La₂PtZnSi₂ (P6̄m2) by MS2 (remark: doubtful: it includes the strain energy of another functional's geometry) => enthalpy of formation -0.81 eV/atom
InGa₂P₂Bi (Cm) by PET-OMAD-S (machine-learned potential) => polycrystalline shear modulus in the Voigt-Reuss-Hill approximation 28.84 GPa, isotropic Young's modulus in the Voigt–Reuss–Hill (VRH) scheme 74.24 GPa, Poisson's ratio (Voigt–Reuss–Hill average) 0.287, longitudinal wave speed cL in a polycrystal 4.077 km/s, transverse sound velocity vt of the polycrystalline aggregate 2.229 km/s, θD from the mean sound velocity 253.0 K
Cs₂PtF₄Cl₂ (I4/mmm), -1% uniaxial strain parallel to [001] by r2SCAN => mean lateral strain ε_lat 0.141 %
rhombohedral Ni3Se2 (R32) by WC => mean atomic volume 14.9 Å³ per atom; vs experiment: volume = 15.22 Å³/atom (diffraction)
Mg₃N₂ (magnesium nitride) (R3̄c), -1% uniaxial strain parallel to [0001] by r2SCAN => mean atomic volume 11.8 Å³ per atom
CaCu2SiTe4 (I-42m) by PBEsol+U+D4 => mean atomic volume 28.1 Å³ per atom
BiP₃O₄F₄ (P1) by rVV10 (remark: doubtful) => hole eff. mass (directional harmonic avg.) 1.802 m0
ordered Sn₀.₅Ge₀.₂₅Si₀.₂₅ (P4̄m2) by HSE06 => calculated smallest direct gap 0.605 eV
Cd₂Fe₃Si (R3̄m), +0.8% biaxial strain parallel to (0001) by PBEsol => density of states N(E) averaged over approximately EF ± 0.2 eV 0.750 states/eV per atom, spin polarization around the Fermi energy -52.19 %, largest local magnetic moment (spin contribution) 2.022 μB, E_strain 1.434 meV per atom, half-trace of the in-plane stress tensor (compression negative) 2.028 GPa
BaPd₂Pt₂Ag (Imm2) by PBEsol => density of states N(E) averaged over approximately EF ± 0.2 eV 0.581 states/eV per atom, polycrystalline shear modulus in the Voigt-Reuss-Hill approximation 29.53 GPa, isotropic Young's modulus in the Voigt–Reuss–Hill (VRH) scheme 82.15 GPa, Poisson's ratio (Voigt–Reuss–Hill average) 0.391, longitudinal wave speed cL in a polycrystal 3.623 km/s, transverse sound velocity vt of the polycrystalline aggregate 1.534 km/s
RhGaS (Pmn2₁), +2% uniaxial strain parallel to [010] by PET-MAD-S 1.6 (machine-learned potential) => lowest zone-centre optic mode frequency (negative when imaginary) 89.06 cm^-1
1T-tantalum disulfide, -1.2% biaxial strain parallel to (0001) by r²SCAN+D3(BJ) => lowest zone-centre optic mode frequency (negative when imaginary) 230.3 cm^-1
Pb₂GaNbO₆ (P4/mmm) by BEEF-vdW => enthalpy of formation -1.90 eV/atom
CaMg₂Al₆C₆ (P3̄1m) by WC (remark: doubtful: it includes the strain energy of another functional's geometry) => MgAl₂C₂–CaAl₂C₂ mixing energy (P3̄m1 endmembers as reference) 13.82 meV per atom
Hf₂Zr₂As (P3̄m1) by PBEsol (remark: without LO-TO splitting) => highest-frequency Γ mode without LO–TO splitting 254 cm^-1
Mo₅W (P4/mmm) by optB86b-vdW => calculated energy band gap 0.00 eV
Ag₄Au₂TaNbS₈ (P4̄m2), -2% biaxial strain parallel to (001) by r2SCAN => mean atomic volume 26.4 Å³ per atom
Sc3Cu2Zn (P4/mmm), +1% uniaxial strain along [110] by LDA => density of states N(E) averaged over approximately EF ± 0.2 eV 0.766 states/eV per atom, E_strain 0.674 meV per atom, uniaxial tensile stress (negative in compression) 1.212 GPa
ordered PdIn₀.₅Al₀.₅ (P4/mmm) by r²SCAN-L => mean atomic volume 16.1 Å³ per atom
PdCu₄Sb (F4̄3m) by LDA => mean atomic volume 13.2 Å³ per atom
InGa₂AlN₂As₂ (Pm), under 4 GPa pressure by r2SCAN (remark: without LO-TO splitting) => highest-frequency Γ mode without LO–TO splitting 570 cm^-1
PbCdSSe (P63mc) by PBEsol => enthalpy of formation -0.43 eV/atom
Zr₂RuAl₃ (R3̄m) by HSE06 => calculated energy band gap 0.00 eV
CuZnAs (P63mc) by PBEsol => density of states N(E) averaged over approximately EF ± 0.2 eV 0.099 states/eV per atom